First-principles data

crystal  symmetry  method  atomic volume [Å³ per atom]  measured
UTaO4  R-3m  r2SCAN+U  12  -
YMgPt  P-62m  r2SCAN  21  -
Hg1 In2 Se4  P3m1, #156  r2SCAN+rVV10  28  Hg1 In2 Se4 (I-4): volume = 28.00 Å³/atom (diffraction)
elpasolite Cs₂AgInCl₆  -  PBE  30  volume = 28.68 Å³/atom (213 K, diffraction)
Rh2 Tl3  I4/mcm, #140  r2SCAN  20  -
Co1 Ge1 Ta1  Pnma, #62  r2SCAN  14  -
F6 Li1 P1  R3̄, #148  PBE  12  -
As2 Cs2 Pd1  Cmcm, #63  r2SCAN  34  -